First-principles data

r²SCAN predicts that orthorhombic La₂NiCu₃ (Imm2) has a cell volume per atom of 20.2 Å^3/atom.
r²SCAN gives orthorhombic Y₃CoAl₃ (Cmcm) a mass per unit volume of 4.32 g/cc, a formation energy with respect to competing phases of 83 meV atom⁻¹, an atomization energy per atom of 4.34 eV per atom and a DOS at the Fermi level of 0.48 per eV per atom.
r²SCAN predicts that KIF4 (I4/mcm) has a shear modulus of 8 GPa and a tensile modulus of 21 GPa.
r2SCAN+rVV10 predicts that PbAc2I2 (R-3m) has a formation energy from the elements of -1.37 eV per atom.
r²SCAN predicts that Ca2Mg(BO3)2 (C2/m) has a net spin moment of 0.00 μ_B/atom.
r2SCAN+rVV10 predicts that orthorhombic SbHPOCl₃F₆ (Pnma) has a cell volume per atom of 17.5 Å^3/atom.
r2SCAN+DMFT at 600 K, paramagnetic predicts that tetragonal Sr₄Mo₄O₁₁ (P4/mmm) has an instantaneous local moment from dynamical mean-field theory of 2.058 μ_B, a long-lived local magnetic moment (DMFT) of 1.18 μ_B and a paramagnetic DMFT band gap of 0.0 eV.
r²SCAN gives tetragonal YRh₄Ge₆ (I4̄2m) a compression modulus of 147 GPa.
HSE gives orthorhombic Mg₂Al₄Si₅O₁₈ (Cccm) a calculated minimum direct band gap of 6.72 eV.
HSE gives elpasolite Cs₂KScCl₆ a calculated minimum direct band gap of 5.69 eV.
r²SCAN gives orthorhombic Sc₃Co₂Si₃ (Cmcm) a formation energy from the elements of -0.80 eV per atom.
optB86b-vdW predicts that rhombohedral BiGeTe₃ (R3̄) has a formation energy from the elements of -0.14 eV per atom.
r²SCAN predicts that the (111) surface of Fe5Ir3 (Cmmm) has a surface energy per unit area of 2.58 J/m^2.
r2SCAN+U predicts that monoclinic KFeTi₃O₈ (Cm) has a formation energy from the elements of -2.87 eV per atom.
r²SCAN gives a monoclinic Fe₈Co₂Cu(112) slab (C2/m) a work function Φ of 4.79 eV.
r²SCAN predicts that MgGa2 (P63/mmc) has a cell volume per atom of 18.4 Å^3/atom. Measurements on it find a volume of 19.01 Å³/atom (diffraction).